First-principles data

CoCuAl (space group I4mm) | RPBE (remark: doubtful) | N(E) within ~0.2 eV of EF 0.510 states/eV per atom
BaSrRu2O6 (space group Fm-3m) | PBE | N(E) within ~0.2 eV of EF 0.508 states/eV per atom | spin polarization P close to the Fermi level 4.15 % | max. atomic spin moment ms 1.205 μ_B
WVSe4 (space group P-6m2), on the lattice of WMoSe4 | PBEsol | N(E) within ~0.2 eV of EF 0.258 states/eV per atom | spin polarization P close to the Fermi level -22.54 % | max. atomic spin moment ms 1.038 μ_B
NbTiN2 (space group P4/mmm), -1% biaxial strain in the (100) plane | rev-vdW-DF2 | N(E) within ~0.2 eV of EF 0.455 states/eV per atom | average Fermi velocity 7.793 10⁵ m/s | strain energy per atom 3.883 meV atom⁻¹ | mean in-plane stress (negative in compression) -5.973 GPa
V2W2CN3 (space group Pmm2) | optB88-vdW | N(E) within ~0.2 eV of EF 0.310 states/eV per atom
InBAsSb (space group R3m), at 1 GPa | PBE | N(E) within ~0.2 eV of EF 0.343 states/eV per atom | average Fermi velocity 8.994 10⁵ m/s
TaNbW2 (space group F-43m) | PBE | N(E) within ~0.2 eV of EF 0.703 states/eV per atom | average Fermi velocity 6.788 10⁵ m/s | VRH shear modulus G 74.84 GPa | Hill Young's modulus EH 203.6 GPa | elastic tensor component C11 373.3 GPa | elastic tensor component C12 177.1 GPa
L12 Ni3Fe (space group Pm-3m), +2% biaxial strain in the (001) plane | LAK | N(E) within ~0.2 eV of EF 0.518 states/eV per atom | spin polarization P close to the Fermi level -50.87 % | max. atomic spin moment ms 3.342 μ_B | strain energy per atom 6.358 meV atom⁻¹ | mean in-plane stress (negative in compression) 4.410 GPa [experiment: unstrained Ni3Fe (Cu3Au type (L1_2), Pm-3m): ordered moment = 2.97 μB (for Fe, 298 K, neutron diffraction and magnetization)]
Ru7Rh (space group Amm2), +3.6% shear strain between [001] and [100] | rSCAN | N(E) within ~0.2 eV of EF 0.829 states/eV per atom
PtMoTe4 (space group P-6m2), -1% biaxial strain in the (0001) plane | PBE | N(E) within ~0.2 eV of EF 0.421 states/eV per atom
Na (space group Im-3m) | WC | N(E) within ~0.2 eV of EF 0.465 states/eV per atom | average Fermi velocity 10.58 10⁵ m/s | VRH shear modulus G 2.75 GPa | Hill Young's modulus EH 7.36 GPa | elastic tensor component C11 8.47 GPa | elastic tensor component C12 7.07 GPa [experiment: shear modulus = 2.1 GPa (Voigt-Reuss-Hill average of measured elastic constants), Young's modulus = 6.8 GPa (bcc), C11 = 7.3 GPa (cubic, single crystal, 298 K, adiabatic), C12 = 6.2 GPa (300 K)]
CdTiH3F3 (space group Pmmm) | PBE | N(E) within ~0.2 eV of EF 0.121 states/eV per atom | spin polarization P close to the Fermi level 69.69 % | max. atomic spin moment ms 0.370 μ_B
TaNb2WRu2 (space group P4mm), -0.75% biaxial strain in the (110) plane | rev-vdW-DF2 | N(E) within ~0.2 eV of EF 0.831 states/eV per atom
InHgO (space group P4/mmm) | PBEsol | N(E) within ~0.2 eV of EF 0.400 states/eV per atom | average Fermi velocity 7.058 10⁵ m/s | elastic tensor component C11 92.25 GPa | elastic tensor component C12 75.99 GPa | elastic tensor component C13 65.13 GPa | elastic tensor component C33 70.21 GPa
NiSi2 (space group Fm-3m), +3% biaxial strain in the (001) plane | LDA | N(E) within ~0.2 eV of EF 0.287 states/eV per atom | average Fermi velocity 6.616 10⁵ m/s | strain energy per atom 10.47 meV atom⁻¹ | mean in-plane stress (negative in compression) 4.263 GPa
YAl2Si2 (space group P-3m1), -1.2% uniaxial strain along [1-100] | PBE | N(E) within ~0.2 eV of EF 0.332 states/eV per atom | strain energy per atom 1.017 meV atom⁻¹ | axial stress under uniaxial loading (tensile positive) -1.260 GPa
Ti2P2As3Br3 (space group Cm) | LDA | N(E) within ~0.2 eV of EF 0.529 states/eV per atom
cubic Laves phase NbCr2, -1.2% biaxial strain in the (001) plane | PBEsol | N(E) within ~0.2 eV of EF 1.083 states/eV per atom | strain energy per atom 3.535 meV atom⁻¹ | mean in-plane stress (negative in compression) -3.547 GPa
bcc Ag | PW91 | N(E) within ~0.2 eV of EF 0.282 states/eV per atom | average Fermi velocity 14.01 10⁵ m/s | elastic tensor component C11 87.48 GPa | elastic tensor component C12 94.94 GPa | elastic tensor component C44 58.20 GPa
ScAuGe (space group P63mc) | PBEsol (remark: doubtful) | N(E) within ~0.2 eV of EF 0.176 states/eV per atom
LiInPCl (space group P-6m2) | revPBE | N(E) within ~0.2 eV of EF 0.845 states/eV per atom | average Fermi velocity 2.221 10⁵ m/s
Ta2ZrN3 (space group P-62m) | PBE+rVV10L | N(E) within ~0.2 eV of EF 0.248 states/eV per atom
PtPdSi2 (space group Pmc21), +2.4% biaxial strain in the (010) plane | PBEsol | N(E) within ~0.2 eV of EF 0.238 states/eV per atom | strain energy per atom 12.18 meV atom⁻¹ | mean in-plane stress (negative in compression) 5.556 GPa
CuSn (space group P63/mmc), on the lattice of AuSn | PBEsol | N(E) within ~0.2 eV of EF 0.414 states/eV per atom | average Fermi velocity 10.15 10⁵ m/s
IrAl (space group Pnma), on the lattice of IrSi | r2SCAN | N(E) within ~0.2 eV of EF 0.439 states/eV per atom
AuGaS2 (space group P-6m2), on the lattice of TlGaS2 | PBE+D3(BJ) | N(E) within ~0.2 eV of EF 0.272 states/eV per atom
FePtPdNi (space group Pmmm), +2% uniaxial strain along [010] | WC | N(E) within ~0.2 eV of EF 0.871 states/eV per atom | average Fermi velocity 3.107 10⁵ m/s | spin polarization P close to the Fermi level -53.29 % | max. atomic spin moment ms 3.158 μ_B
Ti2CGe MAX phase (space group P63/mmc) | PBE | N(E) within ~0.2 eV of EF 0.414 states/eV per atom
CuGeAl2S5 (space group P3m1) | LDA+SOC (remark: doubtful) | N(E) within ~0.2 eV of EF 0.352 states/eV per atom
MnFePt6 (space group P4/mmm) | PBE | N(E) within ~0.2 eV of EF 0.795 states/eV per atom | spin polarization P close to the Fermi level 1.89 % | max. atomic spin moment ms 3.627 μ_B
Ti2HgN2 (space group P4mm), at 10 GPa | PBEsol | N(E) within ~0.2 eV of EF 0.409 states/eV per atom
rock-salt VC (space group Fm-3m) | AM05 | N(E) within ~0.2 eV of EF 0.557 states/eV per atom | average Fermi velocity 4.740 10⁵ m/s